First-principles data

With PET-OMat-S (machine-learned potential), we obtain for trigonal Pb3Ge5 (P3m1) a bulk modulus of 40 GPa. Experimentally, HAlO2 (Pmn21) has a bulk modulus of 152 GPa (powder, static compression). With PBE+D3(BJ), we obtain for δ-HAlO2 (Pnnm) a bulk modulus of 217 GPa. With PET-OMAD-S (machine-learned potential), we obtain for trigonal Al3PAs2 (P3m1) a bulk modulus of 72 GPa. With MACE-MPA-0 (machine-learned potential), we obtain for orthorhombic Ni2GeNb (Pmmn) a bulk modulus of 184 GPa. Calculations on tetragonal ordered Hf0.5Zr0.5Se2 (I-4m2) with DFT (PBEsol) yield a bulk modulus of 49 GPa. With DFT (PBE), we obtain for cubic perovskite SrHfO3 a bulk modulus of 163 GPa. With EAM (force field), we obtain for orthorhombic Fe2CoNi5 (Pmmm) a bulk modulus of 160 GPa. Experiment gives Co (Fm-3m) a bulk modulus of 182 GPa (300 K). With DFT (PBE), we obtain for cubic Co (Fm-3m) a bulk modulus of 212 GPa. With EAM (force field), we obtain for orthorhombic ZrMoPd6 (Pmm2) a bulk modulus of 159 GPa. With MACE-MPA-0 (machine-learned potential), we obtain for orthorhombic Sr2CuTl2O6 (Cmce) a bulk modulus of 71 GPa. With DFT (PBEsol), we obtain for trigonal ordered Ga0.5Al0.5Sb (P3m1) a bulk modulus of 53 GPa. With SevenNet-l3i5 (machine-learned potential), we obtain for rhombohedral ordered Sn0.2Si0.3Ge0.5 (R3m) a bulk modulus of 65 GPa.